| Crystal | Space group | Case | Method | Remark | Result | experiment |
|---|---|---|---|---|---|---|
| In2Au | P4/mmm, tetragonal | on the lattice of PdIn2 | r2SCAN-L | - | D(E) averaged from about 0.2 eV below to about 0.2 eV above E_F 0.303 states/eV per atom | - |
| Si5C | P3m1, trigonal | on the lattice of Ge5C | r2SCAN+SOC | - | D(E) averaged from about 0.2 eV below to about 0.2 eV above E_F 0.050 states/eV per atom | - |
| AgRu2 | P-6m2, hexagonal | - | PBEsol+SOC | - | D(E) averaged from about 0.2 eV below to about 0.2 eV above E_F 0.816 states/eV per atom; largest atomic spin magnetic moment 0.643 μ_B; highest atom-resolved orbital moment m_L in absolute value 0.019 μ_B | - |
| CoRhMnSi | F-43m, cubic | - | DFT-LDA | - | D(E) averaged from about 0.2 eV below to about 0.2 eV above E_F 0.385 states/eV per atom; average band velocity magnitude at E_F 4.545 10⁵ m/s; near-E_F spin polarization 36.92 %; largest atomic spin magnetic moment 3.156 μ_B | - |
| SrPdSi | P63/mmc | - | SCAN | - | D(E) averaged from about 0.2 eV below to about 0.2 eV above E_F 0.868 states/eV per atom | - |
| RuV3 | Immm, orthorhombic | on the lattice of Nb3Ru | r2SCAN meta-GGA | - | D(E) averaged from about 0.2 eV below to about 0.2 eV above E_F 0.837 states/eV per atom; average band velocity magnitude at E_F 3.164 10⁵ m/s | - |
| Ca2PdNiZn | Imm2 | +3% biaxial strain in the (001) plane, other dimensions held | r2SCAN+rVV10 | - | D(E) averaged from about 0.2 eV below to about 0.2 eV above E_F 0.469 states/eV per atom; E_strained − E_unstrained 15.47 meV atom⁻¹; avg. in-plane stress (+ = tension) 3.935 GPa | - |
| ordered Pd2Ge0.5Si0.5 | P4/mmm, tetragonal | - | r2SCAN meta-GGA | doubtful | D(E) averaged from about 0.2 eV below to about 0.2 eV above E_F 0.371 states/eV per atom | - |
| AuZr2Hf | P4/mmm, tetragonal | - | r2SCAN meta-GGA | - | D(E) averaged from about 0.2 eV below to about 0.2 eV above E_F 0.758 states/eV per atom; average band velocity magnitude at E_F 2.780 10⁵ m/s | - |
| CGe | Pmm2, orthorhombic | - | DFT (PBEsol) | doubtful | D(E) averaged from about 0.2 eV below to about 0.2 eV above E_F 0.215 states/eV per atom | - |
| tetragonal Heusler CoRh2Sb | - | - | PBEsol+SOC | - | D(E) averaged from about 0.2 eV below to about 0.2 eV above E_F 0.618 states/eV per atom; largest atomic spin magnetic moment 1.626 μ_B; highest atom-resolved orbital moment m_L in absolute value 0.145 μ_B | ordered moment = 2.24 μB (tetragonal D022 Heusler, single crystal, for Co, 10 K, single-crystal neutron diffraction) |
| CoNiGe2Si2 | R3m, rhombohedral | - | r2SCAN meta-GGA | - | D(E) averaged from about 0.2 eV below to about 0.2 eV above E_F 0.190 states/eV per atom; intraband plasma frequency ω_p (isotropic average) 5.360 eV; basal-plane Drude plasma energy ħω_p 5.400 eV; c-axis unscreened plasma energy 5.281 eV; ρ_0λ averaged over transport directions 16.18 10⁻¹⁶ Ω m²; in-plane ρλ product 15.98 10⁻¹⁶ Ω m² | - |
| Fe3As2 | P-3m1, trigonal | on the lattice of Ru3As2 | DFT-LDA | - | D(E) averaged from about 0.2 eV below to about 0.2 eV above E_F 1.295 states/eV per atom; near-E_F spin polarization -40.18 %; largest atomic spin magnetic moment 1.818 μ_B | - |
| Mg4ScAg | P4/mmm | - | DFT-LDA | - | D(E) averaged from about 0.2 eV below to about 0.2 eV above E_F 0.722 states/eV per atom | - |
| hcp vanadium metal | - | - | r2SCAN meta-GGA | - | D(E) averaged from about 0.2 eV below to about 0.2 eV above E_F 1.716 states/eV per atom; average band velocity magnitude at E_F 3.249 10⁵ m/s; ΔE vs. BCC 266.9 meV atom⁻¹ | - |
| InCo2Y2 | Immm, orthorhombic | on the lattice of Y2Ir2In | HSE06 hybrid DFT | - | D(E) averaged from about 0.2 eV below to about 0.2 eV above E_F 0.352 states/eV per atom; near-E_F spin polarization -9.25 %; largest atomic spin magnetic moment 1.919 μ_B | - |